Simulation summary

Crystal; Space group; Case; expt.; Method; Result
GaAl2SI5; P-1; -; -; r²SCAN; "modulus of elasticity in shear 3 GPa; tensile modulus 7 GPa"
La6IrO12; R-3; -; -; r²SCAN; V/N 16.0 Å3/atom
(100)-oriented K2Be2Si3O9 surface; P2_1/c; -; -; r²SCAN; specific surface energy 0.39 J m-2
rock-salt PbTe; Fm-3m; start: r²SCAN; smallest direct gap 0.32 eV (rocksalt, 300 K); G₀W₀@r²SCAN; "smallest direct energy gap from single-shot GW with r²SCAN orbitals and eigenvalues 1.28 eV; direct QP gap minus fundamental QP gap (G_0W_0 from r2SCAN) 0.00 eV"
ZrTi3O8; P2/c; -; -; HSE06; ε(0) 47.9
alpha-MgH2; -; -; volume 10.27 Å³/atom (diffraction); HSE06; V/N 10.1 Å3/atom
Si4N5; C2/m; -; -; r²SCAN; bulk modulus 152 GPa
(141)-oriented V4NiB4 surface; Immm; treated as non-magnetic; -; GGA-PBEsol; electron work function 4.39 eV
NaInO2; R-3m; -; band gap 3.9 eV (rhombohedral delafossite, powder, diffuse reflectance spectroscopy), optical gap 3.85 eV (from a Tauc plot, at an unstated temperature, by diffuse reflectance, on a powder); HSE06; "computed lowest direct bandgap 3.74 eV; computed band gap with SOC 3.65 eV"
Fe4Ni3Cu; I4/mmm; -; -; r²SCAN; "largest local moment 2.94 μB; magnetization 1.75 T; abs((N_↑ − N_↓)/(N_↑ + N_↓)) at E_F 47 %; magnetic energy difference ΔE = E_other − E_FM (lowest-energy other order) 126 meV per magnetic atom"
CoNi2; Pnma; -; -; GGA-PBEsol; "electron-phonon resistivity at 300 K along the direction of highest conductivity 1.91 micro-ohm cm; average phonon-limited current spin polarization 94 %; absolute value of the average spin polarisation of the phonon-limited current 94 %; max. current spin polarization P_max over all directions (e–ph scattering only) 96 %"
CsRbZrTe3; Pbcm; -; -; r²SCAN; magnetization M 0.00 Bohr magnetons per atom